hybrid DFT (HSE06) predicts that an ultrathin sheet of hafnium sulfide (HfS$_{2}$) has a computed E$_{g}$ of 2.0 eV.

DFT (PBE) predicts that the (100) rutile HfO$_{2}$ surface [#136] (7.2 Å thick layer) has a computed E$_{g}$ of 3.8 eV. In experiments on bulk HfO2 (monoclinic, P21/c), the band gap is 5.7 eV.

HSE06@PBE gives Sn2GeSiO8 [I-4] a computed E$_{g}$ of 3.4 eV.

HSE06@PBE predicts that the (100) Ba1 Cl1 H1 surface [#129] (10.9 Å thick layer) has a computed E$_{g}$ of 4.4 eV.

DFT (LDA) gives a thin (110)-oriented layer of Au (roughly 13 Å in thickness, outermost Au sites occupied by Pd) a computed E$_{g}$ of 0.0 eV.

HSEsol predicts that yttrium scandium gallium oxide (YScGa$_{2}$O$_{6}$) [#146] has a computed E$_{g}$ of 5.2 eV.

DFT (r2SCAN) predicts that titanium vanadium oxide (TiVO$_{4}$) [#8] has a computed E$_{g}$ of 0.0 eV.

hybrid DFT (HSE06) gives an ultrathin sheet of molybdenum tungsten telluride (MoW$_{2}$Te$_{6}$) a computed E$_{g}$ of 1.6 eV.

HSE06@PBE gives wurtzite AlN [#186] a computed E$_{g}$ of 5.6 eV. Experimentally, it has a band gap of 6.3 eV (hexagonal).

HSE06@PBE gives InTe [R3m] a computed E$_{g}$ of 0.7 eV. As measured, InTe (tetragonal TlSe-type, I4/mcm) has a band gap of 0.4 eV (77 K, scanning tunnelling spectroscopy).

DFT (PBEsol) predicts that the (110) surface of AuAgIn [F-43m] (6.8 Å film) has a computed E$_{g}$ of 0.0 eV.

PBE+D3(BJ) gives an ultrathin sheet of ordered SnS$_{1.5}$Se$_{0.5}$ [#6] (1 ML) a computed E$_{g}$ of 1.1 eV.

HSE06@PBE gives the (010) As1 Ga1 In1 P1 surface [#8] (10.2 Å thick layer) a computed E$_{g}$ of 1.5 eV.

PW91 gives the (0001) 4H-Ag surface (11.7 Å thick layer) a computed E$_{g}$ of 0.0 eV. In experiments on bulk Ag (Fm-3m), the band gap is 0 eV (a metal, no gap).

DFT (LDA) gives an ultrathin sheet of ordered InSe$_{0.5}$S$_{0.5}$ [#8] (1 ML) a computed E$_{g}$ of 1.5 eV.

DFT (r2SCAN) gives the (001) orthorhombic perovskite BaCeO$_{3}$ surface [#62] (9.3 Å thick layer) a computed E$_{g}$ of 2.2 eV. Experiment gives bulk BaCeO3 (perovskite, Pnma) a band gap of 3.2 eV.

hybrid DFT (HSE06) gives a sheet of GeBiSbTe4 [R3m] (2 layers) a computed E$_{g}$ of 0.8 eV. Measurements on bulk GeBiSbTe4 (trigonal, R-3m) find a band gap of 0.2 eV.

MS2 gives sodium silver scandium telluride (NaAgSc$_{2}$Te$_{4}$) [#123] a computed E$_{g}$ of 0.0 eV.

hybrid DFT (HSE06) predicts that an ultrathin sheet of Sb2 Te3 [#166] (2 layers thick) has a computed E$_{g}$ of 0.6 eV. As measured, bulk Sb2 Te3 (R-3m) has a band gap of 0.3 eV (300 K).

PBE0@PBE predicts that the (110) zinc-blende GaP surface (3.9 Å thick layer) has a computed E$_{g}$ of 3.3 eV. In experiments on GaP (F-43m), the band gap is 2.24 eV (p-type).

HSE06@PBE predicts that an ultrathin sheet of Ge3 Pb5 Se8 has a computed E$_{g}$ of 1.6 eV.

HSE06@PBE gives an ultrathin sheet of S1 Se1 W1 [#164] (1 ML) a computed E$_{g}$ of 2.4 eV. When S1 Se1 W1 (P3m1) is measured, the optical gap is 1.9 eV (film, 1 layer, 0 K, photoluminescence).

rev-vdW-DF2 gives Ge1 Sb4 Sn1 Te8 [#12] (remark: doubtful: the gap is so narrow that the bands may be crossed or inverted) a computed E$_{g}$ of 0.1 eV.

DFT (PBE) predicts that the (111) fcc Ru surface (6.5 Å thick layer) has a computed E$_{g}$ of 0.0 eV. In the lab, bulk Ru (phase not stated) shows a band gap of 0 eV (a metal, no gap).

HSE06@PBE predicts that O2 Si1 [#33] has a computed E$_{g}$ of 7.5 eV. In the lab, O2 Si1 (phase not stated) shows a band gap of 9.0 eV (300 K).

DFT (PBEsol) gives sodium cadmium sulfide (Na$_{2}$CdS$_{2}$) [#72] a computed E$_{g}$ of 1.7 eV.

PBE+D3 predicts that the (110) thortveitite-type In$_{2}$Si$_{2}$O$_{7}$ surface (15.7 Å thick layer) has a computed E$_{g}$ of 2.0 eV.

DFT (PBEsol) predicts that CSi3 [C2/m] has a computed E$_{g}$ of 0.0 eV.

hybrid DFT (HSE06) predicts that an ultrathin sheet of S2 Se3 Sn3 Te1 has a computed E$_{g}$ of 0.6 eV.

DFT (r2SCAN) predicts that the (010) Ge1 Ni2 Si1 Ti2 surface [#11] (5.5 Å thick layer) has a computed E$_{g}$ of 0.0 eV.

DFT (LDA) gives the (100) surface of GeSi3 [Pmn21] (7.8 Å film, hydrogen-capped) a computed E$_{g}$ of 1.2 eV.

r²SCAN+D3(BJ)-ATM gives the (010) facet of scandium indium copper oxide (ScIn$_{2}$Cu$_{3}$O$_{6}$) [#12] (4.9 Å thick layer) a computed E$_{g}$ of 0.9 eV.